[PBEsol] rhombohedral AlBaInPd in #160: mass per unit volume = 6.091 g/cm³, mean nearest-neighbour distance = 2.861 Å, unit-cell parameter a = 4.441 Å, length of lattice vector c = 18.46 Å, average In-site bond length (6 nearest neighbors) = 2.816 Å
[r2SCAN] orthorhombic CdSb₂ in #33: mass per unit volume = 5.471 g/cm³, mean nearest-neighbour distance = 2.811 Å, unit-cell parameter a = 11.21 Å, lattice parameter b = 6.228 Å, length of lattice vector c = 6.192 Å, average Sb-site bond length (2 nearest neighbors) = 2.816 Å
[r2SCAN] NiAs-type BeTe in P63/mmc: mass per unit volume = 5.840 g/cm³, mean nearest-neighbour distance = 2.689 Å, unit-cell parameter a = 3.856 Å, length of lattice vector c = 6.033 Å, shortest distance between beryllium and a neighbouring atom = 2.689 Å [measured: BeTe (F-43m): density = 5.09 g/cm³]
[PBEsol] rhombohedral Se₃SiSn in #148: mass per unit volume = 5.253 g/cm³, mean nearest-neighbour distance = 2.523 Å, unit-cell parameter a = 6.454 Å, length of lattice vector c = 20.17 Å, average distance from Si to its 6 nearest neighbors = 2.465 Å
[r2SCAN] FeGa3 in P42/mnm: mass per unit volume = 7.085 g/cm³, mean nearest-neighbour distance = 2.353 Å, unit-cell parameter a = 6.185 Å, length of lattice vector c = 6.494 Å, average Fe-site bond length (9 nearest neighbors) = 2.447 Å [measured: a = 6.263, c = 6.555 Å (diffraction)]
[r2SCAN] orthorhombic Au₂CaSr in #38: mass per unit volume = 7.915 g/cm³, mean nearest-neighbour distance = 3.043 Å, unit-cell parameter a = 4.619 Å, lattice parameter b = 4.177 Å, length of lattice vector c = 11.34 Å, mean distance between the Au site and its first-shell neighbors = 3.101 Å
[r2SCAN] Cu3Au-type HfPt₃: mass per unit volume = 19.71 g/cm³, mean nearest-neighbour distance = 2.833 Å, unit-cell parameter a = 4.007 Å, average Hf-site bond length (12 nearest neighbors) = 2.833 Å
[r2SCAN] monoclinic La₂Se₄Sn in #12: mass per unit volume = 5.150 g/cm³, mean nearest-neighbour distance = 2.967 Å, unit-cell parameter a = 15.37 Å, lattice parameter b = 4.368 Å, length of lattice vector c = 7.701 Å, lattice angle β of the conventional cell = 117.3 °